First-principles data

According to DFT-PBE, a (0001)-cut slab of Li3Bi (thickness ~8 Å, Na replacing the outermost Li atoms) has a mean nearest-neighbour distance of 2.864 Å, an out-of-plane distance between the outermost atoms of 7.474 Å and a dNN between a substituted site and the rest of the film of 2.993 Å.

At the HSE06@PBE level, a two-dimensional crystal of Hf2Zr2Se3S5 shows an ionization energy of 6.35 eV.

According to HSE06@PBE, HfSnS4 (Imma) has a theoretical lowest direct bandgap of 1.187 eV.

At the DFT (r2SCAN) level, an As-on-Sn substitution (AsSn) in GeSiCSn (R3m) (1 out of 7) shows a density of states within about 0.4 eV of the Fermi energy of 0.127 states/eV per atom.

At the DFT-PBE level, GaAlO3 (R-3) shows a theoretical bandgap of 4.11 eV. In experiments on GaAlO3 (alloy, R-3c), the band gap is 6.45 eV (film, XPS energy-loss onset).

At the rev-vdW-DF2 level, a neutral N vacancy (site 1 of 2) in BN (P-6m2) (48-atom cell) shows an average nearest-neighbor outward relaxation at the defect site of -0.100 Å and a maximum host-atom displacement Δr_max of 0.100 Å.

At the DFT-PBEsol level, Mo6CoNiB6 (C2/m) shows a density of states within about 0.4 eV of the Fermi energy of 0.409 states/eV per atom and a formation energy referenced to the Cmcm phases of Mo3CoB3 and Mo3NiB3 of -2.490 meV atom⁻¹.

At the AM05 level, a neutral Ti vacancy (VTi) in HfTiBN (R3m) (28-atom simulation cell, with respect to the elemental phases) (remark: doubtful: it includes the strain energy of another functional's geometry) shows a formation enthalpy of 4.65 eV.